InN (indium mononitride) (-2.25% (0001) biaxial strain) was studied in LAK, where its lowest zone-center optical phonon frequency (negative if imaginary) equals 90.71 cm⁻¹.
cubic CdZn3S4 (P-43m, #215) was studied in DFT-PBEsol, where its theoretical VBM–CBM gap equals 1.72 eV. In experiments on Cd0.25Zn0.75S (alloy, P63mc), the band gap is 3.2 eV (film, optical absorption).
SnSiO4 (Pmn21) (+0.75% biaxial strain in the (100) plane) was studied in DFT-PBEsol, where its static dielectric constant ε0 equals 13.0.
Within rev-vdW-DF2, tetragonal lead(II) titanate (remark: doubtful) is found to have an electron band mass of 0.82 m0.
Ga4Al2P3Sb3 (P-4m2) (+1.2% uniaxial strain along [110]) was studied in DFT-PBE (remark: doubtful: the gap is so narrow that the bands may be inverted), where its directionally averaged hole effective mass (harmonic mean) equals 0.087 m0.
tetragonal InGaN2 (P-4m2, #115) was studied in SevenNet-0 (machine-learned potential), where its C44 equals 89.93 GPa, its polycrystalline Poisson's ratio ν (Hill average) equals 0.300, its Vickers hardness (empirical model) equals 9.757 GPa, its longitudinal wave velocity of the polycrystalline aggregate equals 5.961 km/s, its transverse acoustic velocity vT in polycrystalline form equals 3.183 km/s and its Debye temperature (elastic) equals 440.9 K.
Mg3GaAlO6 (R3m) was studied in MACE-MPA-0 (machine-learned potential), where its incompressibility equals 148 GPa.
trigonal V2SSe3 (P3m1, #156) was studied in HSE03, where its maximum local spin moment equals 1.110 Bohr magnetons.
Within DFT-PBEsol, orthorhombic Ti2WVO8 (Cmmm, #65) (remark: not the ground state) is found to have a lowest zone-center optical phonon frequency (negative if imaginary) of 109.6 cm⁻¹.
cubic Y3TlZnP4 (P-43m, #215) was studied in BLYP, where its formation energy per atom equals -0.98 eV/atom.
Within DFT (LDA), Ag12Sn3Sb (Pmm2) is found to have an electronic density of states near the Fermi level (within about 0.4 eV) of 0.249 states/eV per atom.
Within PET-OMat-S (machine-learned potential), Mn3AlC (Pm-3m) (remark: without LO-TO splitting) is found to have a highest-frequency Γ mode without LO–TO splitting of 726 cm⁻¹.
Within MEAM (force field), trigonal FeMn2 (P-3m1, #164) (remark: without LO-TO splitting) is found to have a highest-frequency Γ mode without LO–TO splitting of 218 cm⁻¹.
A two-dimensional crystal of HgCl2 (corrosive sublimate) was studied in DFT-PBEsol, where its average nearest-neighbour interatomic distance equals 2.677 Å, its out-of-plane distance between the outermost atoms equals 2.901 Å, its unit-cell parameter a equals 3.898 Å and its ⟨d⟩ from the Hg site to its 6 NNs equals 2.677 Å.
TiWCo4 (F-43m) (+2.25% biaxial strain in the (111) plane) was studied in DFT (r2SCAN), where its net spin moment equals 1.15 μB/atom.
Pt4S3Se3Te2 (Pm) was studied in vdW-DF-C09 (remark: doubtful), where its electronic density of states near the Fermi level (within about 0.4 eV) equals 0.266 states/eV per atom.
HfZr4O10 (I4/m) was studied in DFT-PBEsol, where its unit-cell parameter a equals 7.997 Å, its unit-cell parameter c equals 5.058 Å, its ρ equals 7.222 g/cm³ and its average nearest-neighbour interatomic distance equals 2.183 Å.
Within DFT-PBEsol, tetragonal Hg2SeTe (P-4m2, #115) (constrained to the Cd2SeTe lattice) (remark: without LO-TO splitting) is found to have a highest-frequency Γ mode without LO–TO splitting of 159 cm⁻¹.
hexagonal BaAgAs (P63/mmc, #194) was studied in DFT (r2SCAN), where its theoretical minimum direct band gap equals 0.338 eV.
Within DFT-PBE, orthorhombic MnFe2Ni3 (Pmmm, #47) (-3.6% (100) biaxial strain) is found to have a net spin moment of 1.29 μB/atom.
SrCd2As2 (P-3m1) (on the lattice of SrCu2As2) was studied in DFT (r2SCAN), where its theoretical minimum direct band gap equals 0.666 eV.
Within DFT-PBEsol, orthorhombic Pb2TiSnO6 (Pmm2, #25) is found to have a directionally averaged hole effective mass (harmonic mean) of 0.557 m0.
Within DFT-PBEsol, rhombohedral GaScO3 (R3c, #161) (remark: without LO-TO splitting) is found to have a highest-frequency Γ mode without LO–TO splitting of 643 cm⁻¹.
Within GW (G0W0 from PBEsol), rhombohedral Zn2AsI (R3m, #160) is found to have a theoretical VBM–CBM gap of 1.04 eV.
trigonal Ni5Cu3Al4 (P3m1, #156) (pressurized to 5 GPa) was studied in DFT-PBEsol, where its unit-cell parameter a equals 3.981 Å, its unit-cell parameter c equals 9.831 Å, its ρ equals 7.286 g/cm³, its average nearest-neighbour interatomic distance equals 2.412 Å, its d_min(Al–first shell) equals 2.382 Å and its longest Al–neighbour distance in the first coordination sphere equals 2.920 Å.
A two-dimensional crystal of Bi2STe2 was studied in PBE+D3 (remark: doubtful), where its conduction band minimum below the vacuum level equals 5.05 eV.
alpha-cristobalite SiO2 (P41212) was studied in MACE-MPA-0 (machine-learned potential), where its ΔE relative to Ima2 equals -5.99 meV/atom.
Within DFT-PBEsol, cubic LaAlO3 (lanthanum aluminium oxide) (Pm-3m, #221) (constrained to the LaMnO3 lattice) is found to have a theoretical minimum direct band gap of 3.438 eV. Measurements on unstrained LaAlO3 (perovskite, R-3c) find a band gap of 5.6 eV.
Within DFT-PBE, FeCo6Pt7 (P4/mmm) (-1.5% biaxial strain in the (001) plane, other dimensions held) is found to have a theoretical VBM–CBM gap of 0.00 eV.
Within B3LYP, orthorhombic divanadium pentoxide (Pmmn, #59) (-3.6% (001) biaxial strain) is found to have a theoretical minimum direct band gap of 4.074 eV. When unstrained V2O5 (Pmmn) is measured, the smallest direct gap is 2.3 eV (powder, diffuse reflectance).
monoclinic Na3WN3 (Cc, #9) (+1.5% (010) biaxial strain) was studied in PBE0@PBE, where its theoretical minimum direct band gap equals 3.473 eV.
Within DFT-PBE, tetragonal YAsGa4Al2N8 (I-4m2, #119) is found to have a formation energy per atom of -0.48 eV/atom.